First-principles data

Within B3LYP, Sr₆SnPbNF in F4̄3m is found to have a calculated Eg (direct) of 0.806 eV.
Sb₂O₃ in P2₁/c (-1.2% (010) biaxial strain) was studied in HSE06+D3(BJ), where its calculated Eg (direct) equals 3.542 eV, its E_strained − E_unstrained equals 1.500 meV/atom and its mean in-plane stress (negative in compression) equals -1.221 GPa. Experiment gives Sb2O3 (Pccn) an optical gap of 3.32 eV (taking the transition as direct, at an unstated temperature, by diffuse reflectance, on a powder).
LiO (lithium oxide) in C2/m was studied in PBE0, where its calculated Eg (direct) equals 5.852 eV. Measurements on LiO (P63/mmc) find an optical gap of 3.0 eV (powder, 295 K, UV/Vis diffuse reflectance).
AuBS₂ in P2₁ (fixed AgBS₂ cell) was studied in GW (G0W0@HSE06), where its calculated Eg (direct) equals 1.827 eV.
Sc₂ZnGeO₆ in R3 was studied in HISS+SOC, where its calculated Eg (direct) equals 6.459 eV.
GaAl₂P₃ (gallium aluminum phosphide) in P3m1 was studied in EV93, where its calculated Eg (direct) equals 2.558 eV.
HfTiSe₄ (hafnium titanium selenide) in P2/m was studied in vdW-DF2 (remark: doubtful: the gap is so narrow that the bands may be crossed or inverted), where its calculated Eg (direct) equals 0.165 eV.
Within DFT (r2SCAN), ScGaN₂ (scandium gallium nitride) in P2/m is found to have a calculated Eg (direct) of 1.681 eV.
Within r2SCAN+SOC, CsKBr2 in R-3m (at 1 GPa) is found to have a calculated Eg (direct) of 4.897 eV.
double perovskite Sr₂AlTaO₆ was studied in hybrid DFT (HSE06), where its calculated Eg (direct) equals 5.210 eV.
Within r2SCAN-L, In₄P₃As in R3m is found to have a calculated Eg (direct) of 0.512 eV.
ZrF₄ (zirconium fluoride) in Fddd (fixed PtF₄ cell) was studied in HSEsol+SOC, where its calculated Eg (direct) equals 7.737 eV.